ordered Si$_{0.5}$Ge$_{0.5}$C (P$\bar{6}$m2)
functional: GFN1-xTB (tight binding)
remark: doubtful: it relaxed to a cell whose proportions differ from the given one's by over 8%
mean atomic volume: 18.2 Å3/atom

Cd2SSe (R-3m)
functional: GGA-PBE
mean atomic volume: 22.1 Å3/atom

TaSiCSn (P3m1), at 5 GPa
functional: CHGNet 0.3.0 (machine-learned potential)
mean atomic volume: 16.5 Å3/atom

Mg3ZnS4 (C2/m), -2.4% biaxial strain in the (010) plane
functional: PET-OMat-S (machine-learned potential)
mean atomic volume: 17.0 Å3/atom

GeZr$_2$O$_6$ (C222)
functional: rigid-ion Morse (force field)
mean atomic volume: 23.8 Å3/atom

In$_4$Al$_2$P$_3$As$_3$ (Cm)
functional: DFT-LDA
mean atomic volume: 24.6 Å3/atom

Li2AgF3 (C2/m)
functional: GGA-PBE
mean atomic volume: 11.2 Å3/atom

Ge2V2Te5 (P-3m1)
functional: rev-vdW-DF2
mean atomic volume: 25.8 Å3/atom

MgSnSiO5 (Amm2)
functional: GGA-PBE
mean atomic volume: 11.5 Å3/atom

Li$_3$As (Fm$\bar{3}$m)
functional: r2SCAN+D3(BJ)
mean atomic volume: 13.8 Å3/atom
expt.: Li3As (P63/mmc): volume = 16.27 Å³/atom (diffraction)

ordered In$_{0.75}$Ga$_{0.25}$Se (I422)
functional: GGA-PBEsol
mean atomic volume: 25.4 Å3/atom

rhombohedral CK₄PbS (#160)
functional: PET-OMat-S+D3(BJ) (machine-learned potential)
mean atomic volume: 34.9 Å3/atom